DFT results

Task: estimate the PBE0@PBE result for BaLiCl3 (Pm-3m).
Answer: computed band gap 6.34 eV

Q: What does r²SCANh give for ordered Cd0.5Zn0.5S0.5Se0.5 (Pmm2) (-1.6% uniaxial strain along [001])?
A: The computed band gap is 2.00 eV.
In experiments on Cd0.5Zn0.5S0.5Se0.5 (wurtzite, P63mc), the band gap is 2.43 eV (film, 300 K, optical transmission).

Q: What does HSE06 give for an ultrathin sheet of cadmium dichloride (CdCl2)?
A: The computed band gap is 5.26 eV.

Task: estimate the HSE06@PBE result for gallium mononitride (GaN) (P63/mmc).
Answer: computed band gap 2.49 eV
Experimentally, GaN (hexagonal) has a band gap of 3.4 eV (298 K, direct, approximate).

Task: estimate the HSE06@PBE result for an ultrathin sheet of tungsten(IV) sulfide (WS2).
Answer: computed band gap 2.56 eV

Task: estimate the GFN1-xTB (tight binding) result for ordered Ge0.25Si0.75 (R3m) (at 1.5 GPa).
Answer: computed band gap 0.30 eV

Q: What does PBEsol+D3(BJ) give for NaSi5 (P-421m)?
A: The computed band gap is 0.00 eV.

Task: estimate the vdW-DF-cx result for AgAuPdSn (Pm).
Answer: computed band gap 0.00 eV